Within PBE, niobium vanadium gallium carbide (Nb2V2GaC3) (space group P63/mmc) is found to have an average volume per atom of 11.8 Å³/atom.

Within HSE06@PBE, barium aluminum tantalum oxide (Ba2AlTaO6) (space group Fm-3m) (R-3 starting geometry) is found to have a calculated VBM–CBM gap of 5.48 eV.

Within PBE+D3, 2H-SiC (space group P63mc) (wurtzite input cell) is found to have an average volume per atom of 10.4 Å³/atom. As measured, it has a volume of 10.34 Å³/atom (diffraction).

ordered Rb0.5K0.5AsF6 (space group P-1) ((001)-plane biaxial strain: +1.6%) was studied in HSE06@PBE, where its calculated VBM–CBM gap equals 7.76 eV.

lead iron zirconium oxide (PbFe2ZrO6) (space group R3) was studied in PBE (remark: doubtful), where its effective mass of electrons equals 7.73 m0.

the Ru-Pt compound Ru7Pt3 (space group Amm2) (+1.2% [001] uniaxial strain) was studied in PBEsol, where its average volume per atom equals 13.9 Å³/atom.

Within PBEsol, a two-dimensional crystal of ordered Hf0.5Ti0.5S3 (remark: doubtful) is found to have an electron affinity χ of 5.27 eV.

Within PBE, KRuMnAs2 (space group I-4m2) is found to have a magnetic moment of 0.47 μB per atom.

Within PBEsol, tetragonal BaTiO3 (space group P4mm) (-3% biaxial strain in the (100) plane) is found to have an avg. in-plane stress (+ = tension) of -9.394 GPa.

Within PBE, VNi4Ga (space group P63mc) is found to have an average volume per atom of 12.0 Å³/atom.

Within MACE-MPA-0 (machine-learned potential), niobium titanium carbide (NbTi3C4) (space group R-3m) ((0001)-plane biaxial strain: +2%) is found to have an energy relative to the unstrained structure of 14.15 meV/atom and an avg. in-plane stress (+ = tension) of 10.43 GPa.

Within PBEsol, ordered YSc0.5In0.5N2 (space group Cm) is found to have a calculated VBM–CBM gap of 0.90 eV.

lutetium gallium oxide (LuGaO3) (space group P63/mmc) ((0001)-plane biaxial strain: +0.5%) was studied in PBEsol+D3(BJ), where its energy relative to the unstrained structure equals 0.416 meV/atom and its avg. in-plane stress (+ = tension) equals 1.106 GPa.

Within PBEsol, sodium niobium oxide (NaNbO3) (space group Amm2) is found to have a calculated VBM–CBM gap of 2.01 eV. In the lab, NaNbO3 (Pbcm) shows a band gap of 3.4 eV (photoconductivity).

manganese nickel silicide (MnNi2Si) (space group P42/mmc) was studied in PBE (remark: not the ground state), where its spin polarisation near the Fermi level equals -30.79 % and its largest single-site spin moment (m_max) equals 3.125 μB.

Within LAK, lithium scandium oxide (LiScO2) (space group R-3m) (remark: doubtful) is found to have a hole effective mass mh* harmonically averaged over directions of 1.574 m0.